WMo3N2 (space group C2/m), +1% biaxial strain in the (010) plane / SevenNet-l3i5 (machine-learned potential) / volume: 12.3 Å³/atom
hcp Ir (space group P63/mmc) / GGA-PBEsol / volume: 14.1 Å³/atom [measured: Ir (Fm-3m): volume = 14.15 Å³/atom (diffraction)]
ZnSn<sub>7</sub>O<sub>8</sub> (space group Pmm2, No. 25), (001)-plane biaxial strain: -1% / PBE+D3(BJ) / volume: 17.2 Å³/atom
delafossite CoPtO<sub>2</sub> / PW91 / volume: 10.6 Å³/atom
orthorhombic KCNS / GGA-PBEsol / volume: 20.5 Å³/atom [measured: volume = 20.93 Å³/atom (diffraction)]
WSSe (space group P3m1) / PBE+D3(BJ) / volume: 18.6 Å³/atom
WC-type VN / AM05 / volume: 8.4 Å³/atom [measured: VN (Fm-3m): volume = 8.77 Å³/atom (diffraction)]
orthorhombic PbCsBr<sub>3</sub> (space group Pnma, No. 62) / PET-OMAD-S (machine-learned potential) / volume: 36.6 Å³/atom [measured: volume = 39.66 Å³/atom (293 K, diffraction)]
high quartz (SiO<sub>2</sub>), [0001] axis strained uniaxially by +1% / r²SCAN / volume: 13.7 Å³/atom [measured: unstrained SiO2 (P6222): volume = 13.23 Å³/atom (diffraction)]
Hf2ZrCN2 (space group P-3m1), +1% uniaxial strain along [0001] / PET-OMat-S (machine-learned potential) / volume: 12.2 Å³/atom
Ir<sub>2</sub>Co<sub>3</sub>Cr<sub>3</sub> (space group P-6m2, No. 187), (0001)-plane biaxial strain: -0.8% / r²SCAN / volume: 11.4 Å³/atom
NiAs-type AlP / GGA-PBEsol / volume: 15.9 Å³/atom
CuZr (space group Cmcm), +2% uniaxial strain along [001] / GGA-PBEsol / volume: 17.0 Å³/atom
VCu<sub>3</sub>SeS<sub>3</sub> (space group R3m, No. 160), (0001)-plane biaxial strain: +2.25% / GGA-PBEsol / volume: 19.8 Å³/atom
B<sub>3</sub>NSb<sub>2</sub> (space group P3m1, No. 156) / PET-OMAD-S (machine-learned potential) / volume: 14.1 Å³/atom
ReTlS<sub>4</sub> (space group I4<sub>1</sub>/amd, No. 141), under an applied pressure of 1 GPa / revTPSS / volume: 28.6 Å³/atom